- TaRu2Ag in Fm-3m, at p = 10 GPa: DFT (PBEsol) lattice parameter a 6.149 Å, mass density 14.02 g/cm^3, nearest-neighbor distance averaged over all atoms 2.663 Å, min. Ta–1NN distance 2.663 Å, longest center-to-vertex distance in the Ta coordination polyhedron 2.663 Å, dilatation ΔV/V -3.646 %
- KMgYN2 in P-4m2, at p = 1 GPa: DFT-LDA theoretical E_gap 1.20 eV
- WTeCrO9 in P3m1: PET-MAD-S 1.6 (machine-learned potential) lowest optical phonon frequency at Γ (imaginary shown as negative) -312.2 cm-1
- InGaAs2 in P3m1, -1.5% biaxial (0001) strain at constant perpendicular cell length: DFT (PBE) E(ε) − E(0) 5.210 meV/atom, average in-plane normal stress (+ tensile, − compressive) -2.087 GPa
- Hf2ZrTiSi4 in Pm, (001) in-plane biaxial strain of +1.5%: DFT (PBEsol) density of states within about 0.2 eV of the Fermi energy 0.271 states/eV per atom, E(ε) − E(0) 6.260 meV/atom, average in-plane normal stress (+ tensile, − compressive) 4.112 GPa
- Ba2ZrTiO6 in Amm2: DFT-LDA theoretical E_gap 2.70 eV; vs expt.: Ba2ZrTiO6 (alloy, Pm-3m): band gap = 3.3 eV (diffuse reflectance)
- IrCu3 in R-3m: SevenNet-0 (machine-learned potential) G_VRH 44.24 GPa, Hill-averaged Young's modulus 122.1 GPa, elastic modulus C11 275.8 GPa, elastic modulus C12 167.9 GPa, elastic modulus C13 105.9 GPa, elastic modulus C33 233.4 GPa
- tungsten digermanide in I4/mmm, -1.5% strain applied along the [001] axis: PW91 density of states within about 0.2 eV of the Fermi energy 0.246 states/eV per atom, average Fermi velocity 4.483 10⁵ m/s
- NaLiSiH6 in F-43m: DFT (PBE) (remark: without LO-TO splitting) highest-frequency Γ mode without LO–TO splitting 1898 cm-1
- LiInSeTe in I212121: AM05 CBM effective mass 0.21 mₑ
- Al2AsSb in R3m: DFT-LDA lowest optical phonon frequency at Γ (imaginary shown as negative) 58.88 cm-1
- HfSiC2 in P63mc: DFT (PBEsol) ΔEf -0.06 eV atom⁻¹
- LiInCl4 in R-3m, at 4 GPa: PET-OMAD-S (machine-learned potential) lowest optical phonon frequency at Γ (imaginary shown as negative) -77.26 cm-1
- HfZrTi2Si4 in Pm, (010) in-plane biaxial strain of +1%: DFT (PBEsol) density of states within about 0.2 eV of the Fermi energy 0.305 states/eV per atom, E(ε) − E(0) 2.700 meV/atom, average in-plane normal stress (+ tensile, − compressive) 2.733 GPa
- LiFe2ZnAs2 in Pmma, (001) in-plane biaxial strain of +2%: PET-OMAD-S (machine-learned potential) E(ε) − E(0) 5.945 meV/atom, average in-plane normal stress (+ tensile, − compressive) 3.374 GPa
- K2NaCl3 in I4/mmm, (001) in-plane biaxial strain of -3%: DFT (PBE) mean atomic volume 27.9 Å^3/atom